Computed values

With hybrid DFT (HSE06), we obtain for RbC$_{2}$O$_{2}$ (No. 2) a computed widest gap near the Fermi level of 4.212 eV and a computed gap between filled and empty levels of 4.212 eV. With DFT (PBEsol), we obtain for a Si dopant on a P site in chalcopyrite cadmium germanium phosphide (No. 122) (1-in-16 replacement) a computed widest gap near the Fermi level of 0.640 eV and a computed gap between filled and empty levels of 0.000 eV. In experiments on undoped CdGeP2 (I-42d), the band gap is 1.8 eV. Calculations on Al7SiP6As2 (Imm2) (far pair) with DFT-LDA yield a computed widest gap near the Fermi level of 1.185 eV and a computed gap between filled and empty levels of 0.000 eV. With mTASK, we obtain for a Si dopant on a P site (site 5 of 7) in In$_{7}$GaP$_{7}$As (No. 6) (1-in-14 replacement) a computed widest gap near the Fermi level of 1.251 eV and a computed gap between filled and empty levels of 0.000 eV.